DFT results

formula, space group, system, theory, remark, volume [Å³ per atom], observed
orthorhombic molybdenum mononitride, #62, -, GGA-PBEsol, -, 9.8, MoN (P63mc): volume 10.01 Å³/atom (diffraction)
trigonal NaGeP, #156, -, SCAN, -, 21.6, -
FrRbAg2Te2, P-3m1, at 4.5 GPa, HSE, -, 32.0, -
rhombohedral Ba₂La₄SO₇, #160, +1.5% biaxial strain in the (0001) plane, r2SCAN+SOC, -, 22.0, -
rhombohedral Zn₂TiGeO₆, #146, -, GGA-PBEsol, -, 9.8, -
monoclinic strontium peroxide, #15, -, vdW-DF, -, 16.2, SrO2 (I4/mmm): volume 13.76 Å³/atom (diffraction)
trigonal GaAl₂Sb₃, #156, at 6 GPa, SCAN+rVV10, -, 26.6, -
trigonal ZrPd₂O₆, #162, -0.5% uniaxial strain along [1-100], GGA-PBEsol, -, 11.2, -
Mo2Ge, P-31m, -, MS-PBEl, doubtful: it relaxed to a cell whose proportions differ from the given one's by over 8%, 18.3, -
cubic Ti₃Ag, #223, -, HSE, -, 16.7, Ti3Ag (P4/mmm): volume 17.31 Å³/atom (diffraction)
rhombohedral CdGaSbSe, #160, -, HISS, -, 28.4, -
rhombohedral BaPbI, #166, +3% uniaxial strain along [11-20], r2SCAN+rVV10, -, 43.7, -
orthorhombic V₆Al₂C, #71, -, GGA-PBEsol, -, 12.7, -
α-lithia, -, +2.4% uniaxial strain along [110], DFT-LDA, -, 7.7, unstrained Li2O (Fm-3m): volume 8.26 Å³/atom (diffraction)
LaInF4, C2/c, -, GGA-PBEsol, -, 20.9, -
orthorhombic SiGe, #24, -, GFN1-xTB (tight binding), -, 23.1, -
tetragonal LiAgGa₂Te₄, #82, -, GGA-PBEsol, -, 29.5, -
rhombohedral aluminum monoselenide, #166, -, DFT-LDA, -, 23.9, -
tetragonal Li₂GeMoN₄, #82, +1% biaxial strain in the (001) plane, GGA-PBEsol, -, 11.9, -
hexagonal Al₄SiC₄, #186, +1.5% uniaxial strain along [11-20], r²SCAN, -, 11.3, "unstrained Al4SiC4 (P63mc): volume 11.20 Å³/atom (298 K, diffraction)"
hexagonal nickel carbodiimide, #187, -, optPBE-vdW, -, 10.0, "NiCN2 (P63/mmc): volume 9.98 Å³/atom (293 K, diffraction)"
hexagonal Hf₂ZnN, #194, -, SCAN+rVV10, -, 15.1, -
KRb3Sr4BiAs3, I4mm, -, r²SCAN, -, 41.5, -
Ta2HfAl9, Fmmm, -, optB88-vdW, -, 16.4, -
rhombohedral BaCrF₆, #166, at 12 GPa, r2SCAN+rVV10, -, 12.0, BaCrF6 (R-3m) at ambient pressure: volume 13.83 Å³/atom (diffraction)
monoclinic TaNbMo₂, #12, -, r2SCAN+D3(BJ)-ATM+SOC, -, 16.5, -
rhombohedral KRb₂Cu₃P₂, #166, -, GGA-PBEsol, -, 24.3, -
hexagonal NaAlBiH, #186, -, WC, -, 23.5, -
tetragonal lithium uranate, #139, -, r²SCAN, -, 13.9, Li2UO4 (Pnma): volume 11.73 Å³/atom (diffraction)
trigonal Ba₃OS₂, #164, +2.4% uniaxial strain along [1-100], r²SCAN, -, 28.9, -
tetragonal Ir₅Au, #123, -, optB88-vdW, -, 15.2, -
tetragonal Au₂CuVTe₄, #111, -, PET-MAD-S 1.6 (machine-learned potential), -, 28.6, -